Simulation summary

Within GGA-PBEsol, the (001) surface of PdSi in P213 (4.8 Å film) is found to have a surface energy of 0.81 J/m2.

A (001) film of GaAu (~13 Å thick, outermost Ga replaced by Zn) was studied in GGA-PBEsol, where its mean distance to the nearest neighbour equals 2.580 Å, its height between the outermost atoms equals 10.97 Å and its distance from a replaced site to the nearest atom of the rest of the film equals 2.547 Å.

rutile titanium(IV) oxide in P42/mnm was studied in HSE, where its computed band gap equals 3.34 eV. As measured, it has a band gap of 3.03 eV (rutile).

A (100) film of CoFe (about 8 Å thick, with Mn for the outermost Fe) was studied in GGA-PBE, where its work function equals 3.86 eV.

Al replacing Sn in ordered Sn0.25Ge0.75 in P63mc (25% Al substitution) was studied in optB88-vdW, where its density of states within about 0.4 eV of the Fermi level equals 0.181 states/eV per atom.

Within HSE06@PBE, tantalum(V) oxide in Pmmn is found to have a computed smallest direct gap of 4.708 eV. In experiments on Ta2O5 (Amm2), the band gap is 4.0 eV (powder, diffuse reflectance).

Within LDA, a (001)-oriented MgGeO2 surface in Pnma (10.1 Å thick) is found to have an ionization energy of 5.66 eV.

Within MACE-MPA-0 (machine-learned potential), ordered Zr0.5Ti0.5O2 in P2/c is found to have an energy of formation of -3.34 eV/atom. When ZrTiO4 (alloy, Pbcn) is measured, the formation enthalpy is -2024 kJ/mol (298.15 K, oxide-melt solution calorimetry).

Within HSE06@PBE, the (010) surface of HfSiO4 in Cmmm (12.9 Å film) is found to have a computed band gap of 3.56 eV. As measured, bulk HfSiO4 (amorphous) has a band gap of 6.0 eV.

a (11-20)-oriented RuLuS2 surface in R-3m (7.7 Å thick) was studied in PET-OMat-S (machine-learned potential), where its surface energy equals 0.64 J/m2.

Within MACE-MPA-0+D3(BJ) (machine-learned potential), a sheet of gamma-InSe in R3m (3 layers) is found to have a cleavage energy of 0.29 J/m2.

Within GGA-PBEsol, neutral antisite Ge on the Si sublattice (next to 1 Ge, 4 Si and 5 W) in ordered WGe0.5Si1.5 in Cmmm (calculated in a cell of 24 atoms) is found to have a mean outward shift of the defect site's first shell of neighbours of 0.022 Å and a largest shift of a host atom of 0.026 Å.

Ba replacing Cs in Hg2Cs in Fd-3m (on 1 of 8 sublattice sites) was studied in r²SCAN (remark: doubtful), where its substitution energy equals -0.42 eV.

Al3Pt2Ru in P2/m was studied in PET-OMat-S (machine-learned potential), where its volume equals 14.2 Å³/atom.

A neutral C interstitial in SnSi5C6 in P3m1 (36-atom cell) was studied in HSE06@PBE, where its net spin moment of the cell equals 2 μB and its largest spin moment on one atom equals 0.243 μB.

Within GGA-PBEsol, Cl replacing S (next to 3 Mg and 1 Zn) in ZnCdMg2S4 in R3m (on 1 of 16 sublattice sites) (remark: doubtful: the moment doesn't fit the electron count, so bands are partly filled on this k-mesh) is found to have a net spin moment of the cell of 0.586 μB and a largest spin moment on one atom of 0.085 μB.

Within MS2, a neutral missing Ti atom (site 2 of 2) in ordered Zr0.25Ti0.75Si2 in Amm2 (calculated in a cell of 36 atoms) is found to have a density of states within about 0.4 eV of the Fermi level of 0.263 states/eV per atom.

A neutral missing Se atom (site 1 of 7) in Pt3TiSSe7 in Pm (calculated in a cell of 24 atoms) was studied in PBE+D3(BJ), where its density of states within about 0.4 eV of the Fermi level equals 0.300 states/eV per atom.

Within PBEsol+D3, a (001)-oriented ordered Ge0.5Si0.5O2 surface in P21/c (4.7 Å thick) is found to have an electron affinity of 3.84 eV.

Within LAK, Ag replacing Na in rock-salt sodium fluoride in Fm-3m (on 1 of 16 sublattice sites) (remark: doubtful: it includes the strain energy of another functional's geometry) is found to have a substitution energy of 3.46 eV.

A neutral missing As atom (site 1 of 3) in Al5PSbAs3 in P1 (calculated in a cell of 30 atoms) was studied in GGA-PBE (remark: doubtful: the moment doesn't fit the electron count, so bands are partly filled on this k-mesh), where its net spin moment of the cell equals 0.672 μB and its largest spin moment on one atom equals 0.034 μB.

Within GGA-PBE, a neutral missing P atom in Al2NP in R3m (calculated in a cell of 28 atoms) is found to have a computed widest gap near the Fermi level of 0.377 eV and a computed gap between filled and empty levels of 0.000 eV.

A sheet of boron monoarsenide was studied in PBE+D3, where its electron affinity equals 4.13 eV.

A neutral N vacancy in AlN in F-43m (54-atom cell, Al-rich) was studied in MACE-MPA-0 (machine-learned potential), where its defect formation energy equals 2.39 eV.